{"formula": "BBeIr2K", "sg": "I4mm", "xc": "r²SCAN", "volume per atom [Å^3/atom]": 18.7}
{"formula": "Bi2ClInS4", "sg": "C2/m", "xc": "vdW-DF3-opt2", "volume per atom [Å^3/atom]": 23.2}
{"formula": "Cs2Li5Pt10", "sg": "Amm2", "xc": "r²SCAN", "volume per atom [Å^3/atom]": 19.3}
{"formula": "Cl4HoNa", "sg": "P-1", "xc": "r2SCAN+rVV10", "volume per atom [Å^3/atom]": 24.1}
{"formula": "B2CCu2La", "sg": "I4/mmm", "xc": "r²SCAN", "volume per atom [Å^3/atom]": 12.6}
{"formula": "Co2Ge2Sr", "sg": "I4/mmm", "xc": "GGA-PBE", "volume per atom [Å^3/atom]": 17.8}
{"formula": "Co2CsP2", "sg": "I4/mmm", "xc": "r2SCAN+rVV10", "volume per atom [Å^3/atom]": 19.3}
{"formula": "NiAs-type PtSn", "sg": "P63/mmc", "observed": "volume = 19.81 Å³/atom (diffraction)", "xc": "r²SCAN", "volume per atom [Å^3/atom]": 20.3}
{"formula": "Al2As2O7Rb2", "sg": "R-3m", "xc": "r²SCAN", "volume per atom [Å^3/atom]": 17.6}
{"formula": "AlO4W", "sg": "C2/m", "case": "spin polarization neglected", "observed": "AlO4W (C2/m): volume = 9.78 Å³/atom (diffraction)", "xc": "r²SCAN", "volume per atom [Å^3/atom]": 9.9}
{"formula": "CaIrSi", "sg": "P2_13", "xc": "r²SCAN", "volume per atom [Å^3/atom]": 21.1}
{"formula": "Rb3W2Co4As6", "sg": "I4/mmm", "xc": "r²SCAN", "volume per atom [Å^3/atom]": 21.4}
{"formula": "F6NiRb2", "sg": "Fm-3m", "observed": "volume = 16.83 Å³/atom (diffraction)", "xc": "r²SCAN", "volume per atom [Å^3/atom]": 16.5}
{"formula": "AuN4Zr6", "sg": "I4/mmm", "xc": "r²SCAN", "volume per atom [Å^3/atom]": 14.5}
{"formula": "Ga3Ti5", "sg": "P6_3/mcm", "observed": "volume = 16.55 Å³/atom (diffraction)", "xc": "r²SCAN", "volume per atom [Å^3/atom]": 16.4}
{"formula": "CaN", "sg": "C2/m", "xc": "r2SCAN+rVV10", "volume per atom [Å^3/atom]": 17.3}
{"formula": "SiTeTh", "sg": "P4/nmm", "xc": "r2SCAN+rVV10", "volume per atom [Å^3/atom]": 26.8}
{"formula": "Hf2S", "sg": "P63/mmc", "xc": "r²SCAN", "volume per atom [Å^3/atom]": 19.1}
{"formula": "AgPb2Se6", "sg": "I4/mcm", "xc": "r2SCAN+rVV10", "volume per atom [Å^3/atom]": 25.0}
{"formula": "BaMgAg2", "sg": "Cmcm", "xc": "r²SCAN", "volume per atom [Å^3/atom]": 27.8}
{"formula": "Pt2HfAl", "sg": "P63/mmc", "xc": "r²SCAN", "volume per atom [Å^3/atom]": 16.9}
{"formula": "AlCu2GaMg2", "sg": "Cmcm", "xc": "r²SCAN", "volume per atom [Å^3/atom]": 15.3}
{"formula": "KMoNaO4", "sg": "C2/m", "xc": "r²SCAN", "volume per atom [Å^3/atom]": 16.3}
{"formula": "BiTeI", "sg": "P3m1", "xc": "r2SCAN+rVV10", "volume per atom [Å^3/atom]": 38.4}
{"formula": "BaPdSn3", "sg": "I4mm", "xc": "r2SCAN+rVV10", "volume per atom [Å^3/atom]": 26.9}
{"formula": "LiTe2Y", "sg": "P3m1", "xc": "r2SCAN+rVV10", "volume per atom [Å^3/atom]": 31.2}
{"formula": "As2Ba2Cd", "sg": "Cmc2_1", "observed": "volume = 32.18 Å³/atom (150 K, diffraction)", "xc": "r²SCAN", "volume per atom [Å^3/atom]": 32.9}
{"formula": "Al4C3LaN", "sg": "Cm", "xc": "r²SCAN", "volume per atom [Å^3/atom]": 12.5}
{"formula": "HfPbS3", "sg": "Pnma", "observed": "volume = 23.40 Å³/atom (diffraction)", "xc": "r²SCAN", "volume per atom [Å^3/atom]": 24.3}
{"formula": "As2Fe2Tl", "sg": "Cmcm", "xc": "r²SCAN", "volume per atom [Å^3/atom]": 21.4}
{"formula": "CuCr2O7", "sg": "C2/c", "xc": "r²SCAN", "volume per atom [Å^3/atom]": 15.4}
{"formula": "Co4Ge2La3Si2", "sg": "I4/mmm", "xc": "r²SCAN", "volume per atom [Å^3/atom]": 18.9}